Simulation summary

Sc2Ge2Se5 (P-3m1, trigonal) / revTPSS / computed Eg (direct): 0.836 eV
α-germanium nitride / MACE-MPA-0 (machine-learned potential) / formation energy: -0.11 eV atom⁻¹; vs experiment: Ge3N4 (phase not stated): formation enthalpy = -15.7 kcal/mol (298 K)
RbAu3S2 (C2/m, monoclinic) / PBE / volume: 29.8 A^3/atom
HfTi3O8 (C2/m, monoclinic) / PBEsol / formation energy: -3.18 eV atom⁻¹
HfTiO4 (Pmmm), +0.75% uniaxial strain along [010] / PBE0 / computed Eg (direct): 4.188 eV
MoWSb2 (P-3m1, trigonal) / PBE / volume: 21.7 A^3/atom
TiSnS4 (P3m1) / r2SCAN+D3(BJ) / ρ: 3.839 g/cc / nearest-neighbor distance averaged over all atoms: 2.493 Å / lattice constant a: 3.543 Å / unit cell dimension c: 11.73 Å / Ti-site bond length averaged over the 6 nearest neighbours: 2.450 Å
potassium tetrabromopalladate(II) (P4/mmm, tetragonal) / PBEsol / computed band-gap energy: 1.15 eV; vs experiment: optical gap = 1.82 eV (single crystal, 8 K, optical absorption)